First-principles data

## bct Sn in I4/mmm, started as I4/mmm
PBEsol results
crystallographic density D_x: 7.523 g/cm^3
nearest-neighbor distance averaged over all atoms: 3.249 Å
lattice parameter a: 3.878 Å
unit-cell edge length c: 3.484 Å
shortest interatomic distance involving Sn: 3.249 Å
experiment: a = 3.182, c = 5.831 Å (diffraction); Sn (white tin, I41/amd): density = 7.3 g/cm³ (293 K)

## Ga6ScYN8 in C2/m
r2SCAN results
crystallographic density D_x: 6.561 g/cm^3
nearest-neighbor distance averaged over all atoms: 2.050 Å
lattice parameter a: 9.478 Å
b: 4.493 Å
unit-cell edge length c: 8.943 Å
conventional unit cell angle β: 118.0 °